With r2SCAN+rVV10, we obtain for FeSnSe3 (C222, No. 21) a mass per unit volume of 5.18 g/cm^3, an energy above the convex hull of competing phases of 61 meV per atom and a cohesive energy of 3.66 eV per atom.

With r2SCAN+rVV10, we obtain for B4CN4 (P3m1, No. 156) a bulk elastic modulus of 396 GPa.

Calculations on MnIr3 (P63/mmc) with r2SCAN yield an average volume per atom of 13.9 Å^3/atom.

Calculations on Al17O21N3 (P1) with r2SCAN yield a mass per unit volume of 3.70 g/cm^3, an energy above the convex hull of competing phases of 52 meV per atom and a cohesive energy of 6.31 eV per atom.

Calculations on Tm2GeTe4 (P2, No. 3) with r2SCAN+rVV10 yield a mass per unit volume of 6.98 g/cm^3 and an energy above the convex hull of competing phases of 41 meV per atom.

Calculations on BiAl3Te6 (P6_3/mcm, No. 193) with r2SCAN+rVV10 yield a magnetization M of 0.00 μ_B/atom.

Calculations on Sr9Ga20O34Cl10 (P-3, No. 147) with r2SCANh yield a calculated direct band gap of 4.11 eV, a calculated fundamental gap including spin–orbit effects of 3.62 eV, a mass per unit volume of 4.69 g/cm^3 and an energy above the convex hull of competing phases of 54 meV per atom.

With r2SCAN, we obtain for Ba2Si(BF4)2F6 (C2/m, No. 12) a calculated band gap of 8.84 eV.

With r2SCAN, we obtain for BiSbCl8 (Pnma) a formation enthalpy of -0.95 eV per atom.

With r2SCAN, we obtain for MoMn4Fe3 (R-3m) an E(lowest collinear) − E(spin spiral) of 10.0 meV per magnetic atom, a spin-spiral rotation angle per unit length of 369 ° per nm, a spin-spiral period of 10 Å and a deviation from collinearity of the nearest mutually rotated spins in the spin spiral of 71 degrees.

Calculations on La3As4 (I4/mmm, No. 139) with r2SCAN+rVV10 yield an average volume per atom of 29.4 Å^3/atom.

With r2SCAN, we obtain for Y3IrO6 (R-3, No. 148) a shear modulus of 37 GPa and a Young's modulus E of 99 GPa.

With r2SCAN, we obtain for ZrOS (P2_13, No. 198) a calculated band gap of 2.85 eV.

Calculations on Hf3Mn2GaN (Fd-3m) with PBEsol yield a bulk elastic modulus of 172 GPa.

With r2SCAN+rVV10, we obtain for Pd5Te4 (P2, No. 3) a calculated band gap of 0.00 eV.

In experiments on MnP (Pnma), the formation enthalpy is -103.9 kJ/mol (powder). With PBEsol, we obtain for MnP (Pnma, No. 62) a formation enthalpy of -0.71 eV per atom.

With r2SCAN+U+rVV10, we obtain for MnRhO2(SeO3) (P21/c) a formation enthalpy of -1.27 eV per atom.

With r2SCAN+rVV10, we obtain for Bi3SbTe6 (Pm, No. 6) a calculated direct band gap of 0.58 eV.

With r2SCAN, we obtain for ScMn2Si (C2) a largest site-resolved magnetic moment of 3.07 Bohr magnetons, a μ_0M of 0.00 T, a spin polarization ratio at the Fermi energy (absolute value) of 0.00 % and an E(lowest non-FM order) − E(FM) of -38 meV per magnetic atom.

With r2SCAN+rVV10, we obtain for Mg3BiAs2P (P6_3/mmc, No. 194) a mass per unit volume of 4.59 g/cm^3, an energy above the convex hull of competing phases of 81 meV per atom and a cohesive energy of 3.03 eV per atom.

Calculations on Ga4Si (P2/c, No. 13) with r2SCAN yield a formation enthalpy of 0.03 eV per atom.

With r2SCAN+U, we obtain for Li5Fe3Ti2O10 (P1) a spin polarisation of the current along its most favourable direction of 0.00 %, a maximum altermagnetic splitting ΔE_max of 0.00 eV and an average AM spin splitting of 0.000 eV.

Calculations on Y4CoSi2 (P-6, No. 174) with r2SCAN yield a mass per unit volume of 4.83 g/cm^3, an energy above the convex hull of competing phases of 32 meV per atom, a cohesive energy of 4.96 eV per atom and an electronic density of states at the Fermi level N(E_F) of 0.51 per eV per atom.

With HSE06, we obtain for FrRb2As (Fm-3m, No. 225) a calculated direct band gap of 1.04 eV.

With r2SCAN, we obtain for Cu2SiO3 (C2, No. 5) a formation enthalpy of -1.69 eV per atom.

Calculations on LuIrO4 (P2/c) with r2SCAN yield a largest site-resolved magnetic moment of 0.71 Bohr magnetons, a μ_0M of 0.00 T, a spin polarization ratio at the Fermi energy (absolute value) of 0.00 % and an E(lowest non-FM order) − E(FM) of -31 meV per magnetic atom.

Calculations on In3Ti2N5 (P3, No. 143) with r2SCAN yield an average volume per atom of 13.7 Å^3/atom.

With r2SCAN, we obtain for CaNi2SiH (Cmcm) an average volume per atom of 12.6 Å^3/atom.

With r2SCAN, we obtain for InGa2AlO6 (Pna2_1, No. 33) an average volume per atom of 10.8 Å^3/atom.

With PBEsol, we obtain for Ti5Cu8Ga3 (Pm-3m, No. 221) a mass per unit volume of 7.43 g/cm^3, an energy above the convex hull of competing phases of 66 meV per atom and an electronic density of states at the Fermi level N(E_F) of 0.55 per eV per atom.

With PBEsol, we obtain for SrSn2Sb2As4 (P-3m1, No. 164) a shear modulus of 35 GPa and a Young's modulus E of 86 GPa.

With r2SCAN, we obtain for Mg2MnWN4 (P3m1, No. 156) a mass per unit volume of 7.58 g/cm^3, an energy above the convex hull of competing phases of 20 meV per atom, a cohesive energy of 5.17 eV per atom and an electronic density of states at the Fermi level N(E_F) of 0.03 per eV per atom.